When monoclinic Sc$_{2}$InGa$_{2}$N$_{5}$ (C2/m) is calculated with RPA@r²SCAN, the ΔE$_{f}$ is -0.83 eV per atom.
We ran DFT-r2SCAN on rhombohedral BaHfF$_{6}$ (barium hexafluorohafnate) (R$\bar{3}$m) and found that its D$_{calc}$ is 5.784 g/cm^3, its mean NN distance is 2.097 Å, its unit-cell parameter a is 7.537 Å, its unit cell dimension c is 7.525 Å and its average Hf-site bond length (6 nearest neighbors) is 2.000 Å.
We ran DFT-r2SCAN on orthorhombic Li$_{2}$PbGeSe$_{2}$S$_{2}$ (Fmm2) (remark: doubtful) and found that its CBM effective mass is 0.41 m_0.
We ran DFT-r2SCAN on trigonal MgYAlPb$_{2}$ (P3m1) and found that its ΔE$_{f}$ is -0.28 eV per atom.
We ran DFT-r2SCAN on YSc2InN4 (Pmmm) and found that its ΔE$_{f}$ is -1.50 eV per atom.
When tetragonal NiAuIn$_{2}$ (P4/mmm) (under 10 GPa) is calculated with DFT-HSE06 (remark: doubtful: it relaxed to a cell whose proportions differ from the given one's by over 8%), the mean atomic volume is 16.2 Å3/atom.
We ran vdW-DF2 on tetragonal WIr$_{2}$Ni (I4/mmm) and found that its mean atomic volume is 15.1 Å3/atom.
When HfS2 (R-3m) (at 1 GPa) is calculated with optB88-vdW, the mean atomic volume is 22.1 Å3/atom.
We ran PBEsol+DMFT on BaCaNi (P21/m) and found that its largest screened d-shell local moment in the paramagnetic phase is 0.077 Bohr magnetons, its maximum instantaneous local moment of a d shell is 0.883 Bohr magnetons and its ratio of the quasiparticle effective mass to the band mass is 1.139.
We ran DFT-HSE06 on monoclinic Mg$_{2}$SnPbS$_{2}$Se$_{2}$ (Cm) (ε = +2% along [001], all other strain components zero) and found that its calculated band gap E$_{g}$ is 1.59 eV.
We ran DFT-HSE06 on orthorhombic Zr$_{2}$TaNbGe$_{2}$ (Immm) (remark: without LO-TO splitting) and found that its highest optical phonon frequency at Γ is 276 cm-1.
When tetragonal BaAu$_{2}$In$_{2}$ (I4/mmm) is calculated with DFT-HSE06, the calculated band gap E$_{g}$ is 0.00 eV.
When orthorhombic IrRh$_{2}$Al$_{3}$ (Cmmm) is calculated with PET-OMat-S (machine-learned potential) (remark: without LO-TO splitting), the highest optical phonon frequency at Γ is 342 cm-1.
When BeZn3S2Se2 (Pm) is calculated with DFT-PBEsol, the CBM effective mass is 0.19 m_0.
When V2Ni3 (I4/mmm) (on the lattice of V2Pd3) is calculated with PBEsol+SOC, the calculated band gap E$_{g}$ is 0.00 eV.
When tetragonal ZrO$_{2}$ (zirconium dioxide) (P4$_{2}$/nmc) (-1% [001] uniaxial strain) is calculated with MS-B86bl, the mean atomic volume is 11.5 Å3/atom. Experiment gives unstrained ZrO2 (P42/nmc) a volume of 11.16 Å³/atom (diffraction).
We ran DFT-PBEsol on NaTlSeTe (I212121) and found that its orientationally averaged effective hole mass (harmonic average) is 0.330 m_0, its G$_{H}$ is 4.71 GPa, its E$_{VRH}$ is 13.08 GPa, its Poisson's ratio from the Hill-averaged bulk and shear moduli is 0.390 and its longitudinal wave speed c$_{L}$ in a polycrystal is 2.244 km/s.
When ScO (P63/mmc) is calculated with DFT-r2SCAN, the ρ$_{0}$ × λ (∥ c) is 6.241 10⁻¹⁶ Ω m².
When YOs2Al2B (P4/mmm) is calculated with DFT-PBEsol, the electronic density of states near the Fermi level (within about 0.2 eV) is 0.381 states/eV per atom, the G$_{H}$ is 103.1 GPa, the E$_{VRH}$ is 257.8 GPa, the C$_{11}$ is 422.8 GPa, the C$_{12}$ is 94.85 GPa and the C$_{13}$ is 65.87 GPa.
We ran MGGAC on orthorhombic Li$_{2}$CdSiSe$_{2}$Te$_{2}$ (Fmm2) and found that its calculated band gap E$_{g}$ is 1.99 eV.
When monoclinic BaMg$_{4}$O$_{5}$ (C2/m) is calculated with rigid-ion Morse (force field), the mean atomic volume is 12.1 Å3/atom.
We ran DFT-HSE06 on tetragonal In$_{2}$Al$_{3}$PAs$_{4}$ (I$\bar{4}$m2) (under 8 GPa) and found that its calculated direct band gap is 1.906 eV.
When foordite (tin niobate) is calculated with DFT-r2SCAN, the lowest optical phonon frequency at Γ (imaginary shown as negative) is 49.17 cm-1.
We ran r²SCAN+D3(BJ) on MgSnO2 (I4mm) (+1% biaxial strain in the (100) plane, other dimensions held) and found that its E(ε) − E(0) is 1.453 meV atom⁻¹ and its mean in-plane stress σ$_{∥}$ (positive = tensile) is 1.346 GPa.
When In2Al4AsP3Sb2 (C2) is calculated with DFT-r2SCAN (remark: without LO-TO splitting), the highest optical phonon frequency at Γ is 393 cm-1.
When C40 chromium disilicide (P6$_{2}$22) (under 15 GPa) is calculated with DFT-r2SCAN (remark: without LO-TO splitting), the highest optical phonon frequency at Γ is 537 cm-1. In experiments on CrSi2 (P6222), the highest zone-centre phonon is 456 cm⁻¹ (the highest Raman-active mode, at 295 K, by Raman spectroscopy, on a single crystal).
When trigonal AuAgCl$_{6}$ (P312) is calculated with PBE0, the calculated direct band gap is 1.586 eV.
When cubic PtNiAl$_{2}$ (Fm$\bar{3}$m) is calculated with optB86b-vdW, the calculated band gap E$_{g}$ is 0.00 eV.
We ran DD-RSH-CAM on cubic potassium cesium antimonide and found that its calculated band gap E$_{g}$ is 1.66 eV. As measured, it has a band gap of 1.0 eV (cubic, AlCu2Mn type, p-type).
We ran DFT-HSE06 on chalcopyrite copper gallium telluride (+1.5% [001] uniaxial strain) and found that its avg. transverse strain ε$_{T}$ is -0.518 %.
We ran DFT-HSE06 on TiIr2Cu (P4/mmm) (remark: doubtful: it includes the strain energy of another functional's geometry) and found that its ΔE$_{f}$ is -0.57 eV per atom.
When MnP-type PdSi (Pnma) (-3% biaxial strain in the (001) plane, other dimensions held) is calculated with TM, the electronic density of states near the Fermi level (within about 0.2 eV) is 0.289 states/eV per atom, the E(ε) − E(0) is 33.79 meV atom⁻¹ and the mean in-plane stress σ$_{∥}$ (positive = tensile) is -13.36 GPa.